First-principles data

[LDA] InGaSeTe [P-3m1, no. 164]: mean atomic volume = 29.0 A^3/atom
[PBE] rutile (TiO2): mean atomic volume = 10.7 A^3/atom; vs measured: volume 10.40 Å³/atom (diffraction)
[PBE] K2NiF4-type Sr2RuO4: a-axis length = 3.882 Å, c-axis lattice parameter = 12.92 Å, crystal density = 5.805 g/cc, mean distance to the closest neighbouring atom = 2.132 Å, shortest Ru–neighbor distance in the first coordination shell = 1.941 Å, largest Ru–ligand distance in the first coordination shell = 2.098 Å; vs measured: a = 3.87, c = 12.74 Å (K2NiF4 type), density 5.911 g/cm³ (K2NiF4 type)
[PBE] Ba2SnTiO6 [P4/mmm, no. 123], (110) biaxial strain, ε = +0.5%: calculated minimum direct band gap = 2.057 eV
[PBE] Hf3TiS8 [P-4m2, no. 115]: harmonic average of the effective mass of holes over crystal directions = 0.301 m0
[PET-OMat-S (machine-learned potential)] CoB [Cmcm, no. 63], uniaxial strain ∥ [100]: +1.2%: mean atomic volume = 7.8 A^3/atom; vs measured: unstrained CoB (Pnma): volume 7.86 Å³/atom (diffraction)
[PET-OMat-S (machine-learned potential)] pyrite-type ZnSe2 [Pa-3], -3% uniaxial strain along [110]: mean atomic volume = 21.4 A^3/atom
[PET-OMat-S (machine-learned potential)] FePtPdNi [Pmmm], -2.4% biaxial strain in the (100) plane: elastic strain energy = 6.217 meV atom⁻¹, average in-plane normal stress (+ tensile, − compressive) = -2.730 GPa
[PBEsol] SbAlP2 [Cm, no. 8]: mean atomic volume = 24.0 A^3/atom
[PBE+D3(BJ)] In2SbBi [P4mm, no. 99], uniaxial strain ∥ [100]: +1.5%: density of electronic states g(E) within roughly 0.2 eV on either side of the Fermi level = 0.286 states/eV per atom, mean magnitude of the group velocity on the Fermi surface = 6.410 10⁵ m/s, elastic strain energy = 1.031 meV atom⁻¹, σ (uniaxial, tension positive) = 0.783 GPa
[PBE0@PBE] wolframite-type ZnWO4: calculated VBM–CBM gap = 5.36 eV
[GFN1-xTB (tight binding)] WMoSe4 [P-6m2, no. 187], +3.6% biaxial (0001) strain at constant perpendicular cell length: elastic strain energy = 26.45 meV atom⁻¹, average in-plane normal stress (+ tensile, − compressive) = 5.698 GPa
[PBEsol] TaAl [P4/mmm, no. 123] (remark: without LO-TO splitting): highest Γ-point phonon frequency = 303 cm-1
[r2SCAN] Ag6ZnSn [Pmm2, no. 25], at 10 gigapascals: mean atomic volume = 16.3 A^3/atom
[PBEsol] SnSiO4 [P2, no. 3], (010) biaxial strain, ε = +1.6%: a-axis length = 5.831 Å, b lattice parameter = 5.187 Å, c-axis lattice parameter = 8.536 Å, crystal density = 4.109 g/cc, mean distance to the closest neighbouring atom = 1.720 Å, shortest Si–neighbor distance in the first coordination shell = 1.625 Å
[PBEsol] BaAl2 [Fd-3m]: Poisson's ratio from the Hill-averaged bulk and shear moduli = 0.209, longitudinal wave velocity of the polycrystalline aggregate = 4.619 km s⁻¹, shear sound speed (polycrystalline) = 2.800 km s⁻¹, θD from elastic constants = 316.6 K
[PBE+D3(BJ)] W2O3S3 [Cmm2] (remark: doubtful): c-axis lattice parameter = 5.506 Å, shortest W–neighbor distance in the first coordination shell = 1.710 Å
[PBE] Nb2S3Se, ultrathin sheet, lattice fixed to that of Mo2S3Se (remark: doubtful): work function = 5.83 eV
[PBEsol] In3AlSbAs3 [P3m1, no. 156]: crystal density = 5.251 g/cc, mean distance to the closest neighbouring atom = 2.620 Å, a-axis length = 4.297 Å, c-axis lattice parameter = 14.20 Å, avg. NN distance at the Sb site (4 neighbors) = 2.723 Å
[PBE] Hf4MnPb2 [I4/mcm, no. 140]: total magnetic moment per atom = 0.00 Bohr magnetons per atom
[LDA] YHfFe2Co2 [Imm2, no. 44]: total magnetic moment per atom = 0.74 Bohr magnetons per atom
[PET-MAD-S 1.6 (machine-learned potential)] In5Al2N7 [R-3m, no. 166]: polycrystalline shear modulus in the Voigt-Reuss-Hill approximation = 110.9 GPa, E_VRH = 281.6 GPa, elastic stiffness constant C11 = 368.6 GPa, elastic stiffness constant C12 = 149.5 GPa, elastic stiffness constant C13 = 92.44 GPa, elastic stiffness constant C33 = 431.1 GPa
[PBEsol] Na3LiO2 [Pn-3m, no. 224]: effective mass of electrons = 0.37 m0
[PBEsol] ZrMoSi4 [P2]: mean atomic volume = 14.7 A^3/atom